Simulation summary

Experiment gives CdSiO3 (P21/c) a band gap of 5.1 eV (powder, 10 K, synchrotron UV-VUV luminescence excitation edge). cadmium metasilicate (CdSiO₃) in R-3c, No. 167 was studied in LDA+U, where its calculated band gap equals 2.57 eV. HfGeW₂Si₂ in Amm2, No. 38 was studied in PBEsol, where its electronic density of states near the Fermi level (within about 0.2 eV) equals 0.471 states/eV per atom. Within TM, ordered Nb₀.₅Ta₀.₅Co₅ in P312, No. 149 (at 1.5 GPa) is found to have a total magnetic moment per atom of 1.00 μB/atom. Within PBEsol, MnGeSb₂O₈ in Cmmm, No. 65 (remark: not the ground state; without LO-TO splitting) is found to have a highest optical phonon frequency at Γ of 685 cm-1.